WVB3 (Cmcm, #63)
functional: PBE
bulk modulus B: 308 GPa

half-Heusler SnCoTa (F-43m, #216)
functional: r²SCAN+rVV10
bulk modulus B: 184 GPa

LaZnPO (P4/nmm)
functional: r2SCAN
bulk modulus B: 80 GPa

SrLaMg2 (Fm-3m)
functional: PBE
bulk modulus B: 27 GPa

GaMn3TlO8 (R-3m, #166)
functional: r²SCAN+rVV10
bulk modulus B: 66 GPa

Ga2Au2Ca (I4/mmm, #139)
functional: r2SCAN
bulk modulus B: 78 GPa

Pt2YB2 (C2/c, #15), no spin
functional: PBE
bulk modulus B: 174 GPa

GaAuTb (P6_3/mmc, #194)
functional: r2SCAN
bulk modulus B: 97 GPa

CuYSi (P6_3/mmc, #194)
functional: PBE
bulk modulus B: 95 GPa

SnNaCsO3 (Cmcm, #63)
functional: r²SCAN+rVV10
bulk modulus B: 63 GPa

NpCuFrTe3 (P2_1/m, #11)
functional: r²SCAN+rVV10
bulk modulus B: 23 GPa

Fe2KAs2 (I4/mmm, #139)
functional: r2SCAN
bulk modulus B: 36 GPa
lab value: bulk modulus 40 GPa (tetragonal ThCr2Si2-type, powder, 300 K, high-pressure synchrotron XRD)

BaP2N4 (I-4m2, #119)
functional: r2SCAN
bulk modulus B: 93 GPa

Ga3Gd (Pm-3m, #221)
functional: r2SCAN
bulk modulus B: 72 GPa

YNi2P2 (I4/mmm)
functional: r2SCAN
bulk modulus B: 156 GPa

InZnBa (P6_3/mmc, #194)
functional: r2SCAN
bulk modulus B: 32 GPa

Tm2GeTe3O12 (P1, #1), no spin
functional: r²SCAN+rVV10
bulk modulus B: 42 GPa

GaBeIr2 (Fm-3m, #225), no spin
functional: r2SCAN
bulk modulus B: 262 GPa

NiCoKAs2 (I-4m2, #119)
functional: r2SCAN
bulk modulus B: 42 GPa

Eu3SrO4 (Pm-3m, #221)
functional: r2SCAN
bulk modulus B: 102 GPa

C15 Co2Sc, no spin
functional: r2SCAN
bulk modulus B: 177 GPa

W3P2 (P-4m2)
functional: r2SCAN
bulk modulus B: 270 GPa

V2SrO6 (C2/m, #12), no spin
functional: r2SCAN
bulk modulus B: 35 GPa

Ir3B2 (P6_3/mmc, #194)
functional: r2SCAN
bulk modulus B: 309 GPa